Mg3Zn2Sn [P4/mmm] by PET-OMAD-S (machine-learned potential) -> V/N 19.3 Å³/atom
HfTiP [P4/nmm] by HSE06 -> V/N 15.9 Å³/atom
InGa2TeSe2 [P3m1] by rVV10 -> V/N 29.3 Å³/atom
ordered W0.5Mo0.5S1.75Se0.25 [P3m1], biaxially strained by -0.75% in the (0001) plane by GFN1-xTB (tight binding) (remark: doubtful: it relaxed to a cell whose proportions differ from the given one's by over 8%) -> V/N 17.3 Å³/atom
ordered Mg0.8Zn0.2Se0.4Te0.6 [R3m] by AM05+U -> V/N 29.7 Å³/atom
CaCrMnP2 [I-4m2], -3% biaxial strain in the (100) plane by PBEsol -> V/N 14.1 Å³/atom
CaAgTeCl [R-3m] by PET-OMat-S+D3(BJ) (machine-learned potential) -> V/N 25.8 Å³/atom
KPtO6I [P312], biaxially strained by +0.75% in the (11-20) plane by MACE-MPA-0+D3(BJ) (machine-learned potential) -> V/N 15.8 Å³/atom
HfRh2Cu [P4/mmm] by HSE06 -> V/N 14.6 Å³/atom
Sn5Si7 [Cm] by PBEsol -> V/N 27.1 Å³/atom
Sc3Al [I4/mmm] by LDA -> V/N 20.1 Å³/atom
Ga5AlP2As4 [R3] by LDA -> V/N 21.4 Å³/atom
ordered BeS0.5Se0.5 [P-4m2], +1.6% strain applied along the [110] axis by PBEsol -> V/N 15.6 Å³/atom
Nd3InN [Pm-3m] by PBEsol -> V/N 23.3 Å³/atom [observed: volume = 24.70 Å³/atom (diffraction)]
Ca4AuCu [I422], biaxially strained by -2% in the (001) plane by PBEsol -> V/N 27.2 Å³/atom
CuGe2Te3 [Imm2] by PBEsol -> V/N 23.7 Å³/atom
ordered Cs0.5Rb0.5F [P4/mmm] by r²SCAN -> V/N 21.8 Å³/atom
Sr2Pd3O5 [Cmmm] by BEEF-vdW -> V/N 15.0 Å³/atom
InSiTe3 [P-31m], -1.6% strain applied along the [1-100] axis by MACE-MPA-0+D3(BJ) (machine-learned potential) -> V/N 30.6 Å³/atom
Ti4ZrN4 [I4/m], -3% biaxial strain in the (001) plane by MACE-MPA-0 (machine-learned potential) -> V/N 10.8 Å³/atom
Ir5Ni [P4/mmm], -2% biaxial strain in the (110) plane by vdW-DF -> V/N 14.1 Å³/atom
scheelite zirconium germanate, at 15 GPa by PET-OMAD-S (machine-learned potential) -> V/N 9.8 Å³/atom [observed: ZrGeO4 (I41/a) at ambient pressure: volume = 10.41 Å³/atom (diffraction)]
SrPb3S4 [R-3m], +0.5% strain applied along the [1-100] axis by PET-OMAD-S (machine-learned potential) -> V/N 26.1 Å³/atom
Li2AlBSe4 [I-4] by PET-OMAD-S (machine-learned potential) -> V/N 20.2 Å³/atom